| Formula | Symmetry | Case | Method | Result | observed |
|---|---|---|---|---|---|
| Ca2FeOsO6 | Pca21, no. 29 | - | r²SCAN+U | K_0 175 GPa | - |
| Mg2AlO2(BO3) | Pbam, no. 55 | - | HSE | calculated smallest direct gap 7.29 eV | - |
| VSbO4 | P-4, no. 81 | temperature: 300, grain: 50 | Boltzmann equation in PET-OMat, on a structure that the potential relaxed and DFT didn't | τ_4ph⁻¹/τ_tot⁻¹ for heat-carrying phonons at T = 300 K (machine-learned potential, Boltzmann equation) 2.0 %; Λ_50 at 300 K (phonon BTE, MLIP) 102.5 nm; MLIP lattice thermal conductivity in the a direction at 300 K from the phonon BTE 12.36 W/m·K; b-axis lattice thermal conductivity at 300 K (machine-learned interatomic potential, phonon BTE) 12.36 W/m·K; κ_ph ∥ c (300 K, BTE, ML potential) 14.72 W/m·K; average lattice thermal conductivity at 300 K for a grain size of 50 nm (BTE, machine-learning potential) 5.41 W/m·K | - |
| HfF4 | I4/mmm, no. 139 | - | optB86b-vdW | cell volume per atom 13.3 Å³ per atom | HfF4 (C2/c): volume 11.89 Å³/atom (diffraction) |